DFT results

r2SCAN predicts that KVFeAs2 (I-4m2) (remark: the magnetic order is undecided) has a largest atomic moment of 3.09 μB, a magnetisation of 0.21 T and a size of the spin polarisation at Fermi level of 100 %.

r2SCAN gives tetragonal potassium azide a volume of 16 Å³ per atom. As measured, it has a volume of 16.62 Å³/atom (diffraction).

r2SCAN predicts that monoclinic MnFeF$_{6}$ (C2/c, no. 15) has a calculated band gap of 0.9 eV.

r2SCAN gives monoclinic TlSr$_{2}$VO$_{6}$ (P2$_{1}$/c, no. 14) a net magnetic moment of 0.0 μB per atom.

r2SCAN gives wolframite-type scandium orthotantalate (P2/c, no. 13) a net magnetic moment of 0.0 μB per atom.

HSE06 gives cubic RuBe$_{4}$Si (F-43m, no. 216) a calculated least direct gap of 0.40 eV.

r2SCAN+rVV10 predicts that monoclinic ReO$_{3}$Br (Cm, no. 8) has a density of 5.67 g/cm³, an energy above competing phases of 135 meV/atom and a cohesive energy of 4.89 eV/atom.

r2SCAN gives rhombohedral CsBi$_{2}$F$_{7}$ (R-3m, no. 166) a formation energy of -2.7 eV per atom.